Computed values

SevenNet-0 (machine-learned potential) predicts that monoclinic Ag₇Pt (space group C2/m, No. 12) has an atomic volume of 17.7 A^3/atom.
N12 predicts that Rb3FeH6 (space group Fm-3m) has a shear modulus (VRH average) of 9.40 GPa, a Young's modulus (Voigt–Reuss–Hill average) of 24.79 GPa, an elastic stiffness coefficient c11 of 32.35 GPa, an elastic stiffness coefficient c12 of 17.93 GPa, an elastic stiffness coefficient c44 of 11.23 GPa and a largest on-site spin moment of 1.068 μ_B.
DFT (PBEsol) predicts that tetragonal MgSc₂TiO (space group P4/mmm, No. 123) has a formation enthalpy of -1.20 eV per atom.
r2SCAN+D3(BJ) gives SbAsTe3 (space group C2/m) an average of the 6 shortest interatomic distances from the Sb site of 3.035 Å.
HSE06 hybrid DFT gives trigonal Li₂MoF₆ (lithium hexafluoromolybdate(IV)) (space group P312, No. 149) a computed E_g of 0.00 eV.
MACE-MPA-0 (machine-learned potential) gives trigonal SrIrRhO₆ (space group P-31m, No. 162) a B_0 of 76 GPa.
DFT (PBEsol) gives tetragonal MgLi₂GeS₄ (space group I-42m, No. 121) a shear modulus (VRH average) of 17.58 GPa, a Young's modulus (Voigt–Reuss–Hill average) of 46.55 GPa, an elastic stiffness coefficient c11 of 63.73 GPa, an elastic stiffness coefficient c12 of 43.77 GPa and an elastic stiffness coefficient c13 of 34.28 GPa.
r2SCAN meta-GGA predicts that an ultrathin sheet of ordered SnSe₀.₇₅Te₀.₂₅ (+1.5% biaxial strain in its plane) has an electron effective mass of 0.19 m0.
rMS-RPBEl predicts that Hf2ZrSe5Te (space group P3m1) (remark: doubtful: it includes the strain energy of another functional's geometry) has a formation enthalpy of -1.21 eV per atom.
BLYP predicts that rhombohedral MgAlInHfO₆ (space group R3, No. 146) has a hole effective mass (harmonic mean over directions) of 2.761 m0.
r2SCAN meta-GGA predicts that rhombohedral SrLi₂Au₂Al₂ (space group R-3m, No. 166) has a formation enthalpy of -0.49 eV per atom.
vdW-DF2 gives C6H6TlIO2 (space group P-1) (on the lattice of C6H6AlIO2) a hole effective mass (harmonic mean over directions) of 2.656 m0.
rev-vdW-DF2 predicts that VSe2 (space group P-3m1) (spins alternating (10-10) planes) has an atomic volume of 19.6 A^3/atom.
PET-OMAD-S (machine-learned potential) predicts that tetragonal CsAgBr₂ (space group P4/nmm, No. 129) has an atomic volume of 34.0 A^3/atom. In experiments on CsAgBr2 (Cmcm), the volume is 33.86 Å³/atom (diffraction).
r2SCAN meta-GGA gives tetragonal Mo₁₀B₄AsP (space group I422, No. 97) a mean density of states in a window of roughly ±0.4 eV centred on E_F of 0.634 states/eV per atom.
SCAN+rVV10 predicts that tetragonal AmO₂ (americium dioxide) (space group I4₁/amd, No. 141) has a largest on-site spin moment of 5.401 μ_B.